Simulation summary

According to r²SCAN, Pd7CuAg4 in P-3m1, no. 164 has an atomic volume of 15.3 A^3/atom. According to r²SCAN, BaCd2Ti2O7 in Imm2, no. 44 has an atomic volume of 14.3 A^3/atom. At the r2SCAN+U+rVV10 level, C6H10CoO6 in C2/c, no. 15 shows an atomic volume of 8.6 A^3/atom. Measurements on it find a volume of 8.79 Å³/atom (165 K, diffraction). According to r2SCAN+rVV10, Y6P2Te3Se in C2/m, no. 12 has an atomic volume of 25.9 A^3/atom. At the r²SCAN level, Li2CrHfS4 in P2/m, no. 10 shows an atomic volume of 17.4 A^3/atom. According to r²SCAN, LuRhGe in Pnma, no. 62 has an atomic volume of 17.8 A^3/atom. Experiment gives LuRhGe (Pnma) a volume of 17.73 Å³/atom (diffraction). At the r2SCAN+rVV10 level, Ba4Bi2N in I4/mmm, no. 139 shows an atomic volume of 37.3 A^3/atom. According to r2SCAN+rVV10, Th2RuBr2 in R-3m has an atomic volume of 29.7 A^3/atom. According to r²SCAN, La2Mg4NiIr in Amm2, no. 38 has an atomic volume of 22.6 A^3/atom. According to r²SCAN, Ba3UN4 in Fmm2, no. 42 has an atomic volume of 20.8 A^3/atom. According to r²SCAN, Sc2HfAl6 in P6/mmm, no. 191 has an atomic volume of 17.9 A^3/atom. According to r²SCAN, Hf8Pd3Zn in P4/mmm, no. 123 has an atomic volume of 19.3 A^3/atom. At the r²SCAN level, Ta10Ga6C in P-31m shows an atomic volume of 15.8 A^3/atom. According to r²SCAN, Y(CH3ON)2(HCO2)3 in C2, no. 5 has an atomic volume of 9.9 A^3/atom. In the lab, it shows a volume of 9.98 Å³/atom (293 K, diffraction). At the r²SCAN level, ScTi2Pd3 in Cmmm, no. 65 shows an atomic volume of 16.5 A^3/atom. According to r2SCAN+rVV10, Ca12Bi4N3Se in Im-3m, no. 229 has an atomic volume of 25.1 A^3/atom. At the r²SCAN level, La6Co3Bi in P21/m shows an atomic volume of 28.6 A^3/atom. According to r2SCAN+U, W2(PO4)3 in R-3 has an atomic volume of 13.9 A^3/atom. At the r²SCAN level, Tl2Pd2O7 in Fd-3m, no. 227 shows an atomic volume of 11.8 A^3/atom. At the r2SCAN+U level, gallium ferrite in P1, no. 1 shows an atomic volume of 10.5 A^3/atom. According to r²SCAN, Hf3Ru3Ge2Si in P-62m, no. 189 has an atomic volume of 15.9 A^3/atom. At the r2SCAN+rVV10 level, Ba8NiRh2 in C2/m, no. 12 shows an atomic volume of 45.2 A^3/atom. At the r2SCAN+rVV10 level, C11H5AuCl2F5N in P-1, no. 2 shows an atomic volume of 12.7 A^3/atom. According to r²SCAN, Ca6MgIn3 in P2_1/m, no. 11 has an atomic volume of 30.6 A^3/atom. At the r2SCAN+rVV10 level, CdBeTe2 in Cm shows an atomic volume of 27.9 A^3/atom. At the r²SCAN level, MgIn2Ga6 in P6/mmm shows an atomic volume of 21.4 A^3/atom. At the r²SCAN level, Sr2ZnO2BrCl in I4mm shows an atomic volume of 19.2 A^3/atom. According to r²SCAN, BaCuGa2Si in Imm2, no. 44 has an atomic volume of 20.5 A^3/atom. At the r²SCAN level, BaLaMg2Sn2 in P-3m1, no. 164 shows an atomic volume of 31.3 A^3/atom. At the r2SCAN+rVV10 level, Cs2Cu2CdBr6 in C2/m shows an atomic volume of 31.2 A^3/atom. At the r²SCAN level, ordered Cs0.75K0.25Au in Pmmm, no. 47 shows an atomic volume of 37.0 A^3/atom. According to r2SCAN+U, BaAgPuO5 in C2/c has an atomic volume of 17.6 A^3/atom.